Computed values

Within HSE06 hybrid DFT, a (010) film of WIrRh (~9 Å thick, indexed on the ordered crystal's axes) is found to have a calculated band gap of 0.00 eV. The (10-10) surface of FeCo3 (P-3m1) (8.5 Å film) was studied in HSE06 hybrid DFT, where its calculated band gap equals 0.00 eV. Within HSE06 hybrid DFT, RhNiZn2 (Fm-3m) is found to have a calculated band gap of 0.00 eV. The (11-20) surface of Ti2Co2NiSi4 (P-3m1) (7.6 Å film) was studied in HSE06 hybrid DFT, where its calculated band gap equals 0.00 eV. Within HSE06 hybrid DFT, Co4In4Sn2BiSb (Pm) is found to have a calculated band gap of 0.00 eV. Within r²SCAN+D3(BJ), TaSnS2Se2 (P-1) is found to have a calculated band gap of 0.00 eV. The (10-11) surface plane of MgZn2N2 (P-3m1) (10.2 Å thick film) was studied in HSEsol, where its calculated band gap equals 1.22 eV. Within GW (G₀W₀@r²SCAN), ordered GaTe0.5Se0.5 (P63mc) is found to have a calculated band gap of 1.58 eV. In experiments on GaTe0.5Se0.5 (alloy, monoclinic, C2/m), the band gap is 1.8 eV (nanostructure, photoluminescence). Within HSE06 hybrid DFT, a (110) film of Zr3Se (~8 Å thick, outermost Zr replaced by Hf) is found to have a calculated band gap of 0.00 eV. The (001) surface plane of NiAl12 (Im-3) (11.2 Å thick film) was studied in HSE12s, where its calculated band gap equals 0.00 eV. The (110) surface plane of ZrAuGa (F-43m) (13.2 Å thick film) was studied in HSE06 hybrid DFT, where its calculated band gap equals 0.00 eV. The (11-20) surface plane of In5N4P (R3m) (5.4 Å thick film) was studied in HSE12, where its calculated band gap equals 1.28 eV. Within HISS, the (10-10) surface of Y6MnSn2 (P-62m) (20.9 Å film) is found to have a calculated band gap of 0.00 eV. The (110) surface plane of MgScZrIr (F-43m) (4.7 Å thick film) was studied in HISS, where its calculated band gap equals 0.00 eV. BaSrNiH4 (Cmcm) was studied in PBE0, where its calculated band gap equals 1.83 eV. Within GGA-PBEsol, the (100) surface of In3AsSb2 (Cmc21) (8.7 Å film) is found to have a calculated band gap of 0.00 eV.